Q: What does r²SCAN give for Hf2Y3Ge3 (P6_3/mcm)?
A: The shear modulus of elasticity is 63 GPa and the E is 155 GPa.

Q: What does r²SCAN give for Nd2O3 (R-3) (remark: 4f levels left out)?
A: The calculated E_gap is 4.15 eV.
When Nd2O3 (P-3m1) is measured, the band gap is 4.4 eV (optical measurement).

Q: What does r2SCANh give for MgCsSb (P4/nmm)?
A: The calculated smallest valence-to-conduction band separation at the same k-point is 1.64 eV, the calculated E_gap with SO coupling is 1.36 eV, the crystal density is 4.23 g/cm^3 and the ΔE vs. competing phases is -108 meV atom⁻¹.

Task: estimate the HSE06 result for Hf2ThO6 (C2/m).
Answer: V/N 14.5 Å³ per atom

Q: What does r²SCAN give for Ag3CuRh2O6 (C2/m)?
A: The highest magnetic moment on any atom is 0.87 μ_B, the saturation magnetisation μ_0M_s is 0.00 T, the magnitude of the spin polarisation P at the Fermi energy is 0.00 % and the magnetic energy difference ΔE = E_other − E_FM (lowest-energy other order) is -8 meV per magnetic atom.

Q: What does r2SCAN+rVV10 give for Cs2Sr3Ti4O11(OH)2 (Fmm2)?
A: The formation energy per atom is -2.94 eV per atom.

Task: estimate the PBEsol result for ZrCr4N5 (I4/m).
Answer: formation energy per atom -0.80 eV per atom

Task: estimate the r²SCAN result for GaZn4Ir8Si3 (P4/mmm).
Answer: crystal density 15.17 g/cm^3, ΔE vs. competing phases 47 meV atom⁻¹, cohesive energy per atom 5.44 eV per atom and density of states at the Fermi level 0.30 per eV per atom

Task: estimate the r2SCAN+rVV10 result for WNH3O3 (P1).
Answer: V/N 9.4 Å³ per atom

Task: estimate the r2SCAN+rVV10 result for the (0001) surface of Ca5Cd4O8(OH)F (P-3m1).
Answer: ionization potential (semilocal DFT) 6.98 eV and electron affinity at the semilocal level 4.26 eV

Task: estimate the r2SCAN+rVV10 result for Li2VF6 (P2/m).
Answer: magnetic moment 0.00 μB/atom

Task: estimate the r²SCAN result for PtMn4B4 (Immm) (element: Pt).
Answer: E_surf for the lowest-energy termination of the most easily formed face 2.35 J m-2

Task: estimate the r²SCAN result for NbTaB4 (P6/mmm).
Answer: crystal density 9.56 g/cm^3, ΔE vs. competing phases 35 meV atom⁻¹, cohesive energy per atom 7.21 eV per atom and density of states at the Fermi level 0.32 per eV per atom

Task: estimate the HSE06 result for Sc3Gd13O24 (R-3).
Answer: calculated E_gap 5.22 eV

Task: estimate the r2SCAN+rVV10 result for PrLiO2 (P2_1/c).
Answer: formation energy per atom -3.04 eV per atom

Q: What does r²SCAN give for the Ca4Al6O14(210) surface (Fmm2)?
A: The surface energy σ is 1.62 J m-2.

Q: What does r2SCAN+rVV10 give for RbInTeSe (Fmmm)?
A: The magnetic moment is 0.00 μB/atom.

Task: estimate the r2SCAN+rVV10 result for Cu16Cd7AlSn7MoTe24Se8 (Cm).
Answer: formation energy per atom -0.26 eV per atom

Task: estimate the HSE06 result for CaO2 (I4/mmm).
Answer: calculated E_gap 5.04 eV

Task: estimate the r²SCAN result for CuLa3ON2 (P4/mmm).
Answer: shear modulus of elasticity 65 GPa and E 166 GPa

Task: estimate the r2SCAN+rVV10 result for VO2 (P21/c).
Answer: highest magnetic moment on any atom 0.80 μ_B, saturation magnetisation μ_0M_s 0.36 T and magnetic energy difference ΔE = E_other − E_FM (lowest-energy other order) 16 meV per magnetic atom

Task: estimate the r²SCAN result for Na3TeF (Pm-3m).
Answer: magnetic moment 0.00 μB/atom

Q: What does r²SCAN give for TlBO2 (P4_1)?
A: The magnetic moment is 0.00 μB/atom.

Q: What does r²SCAN give for the W3K2S4(221) surface (Pm-3m)?
A: The surface energy σ is 0.36 J m-2.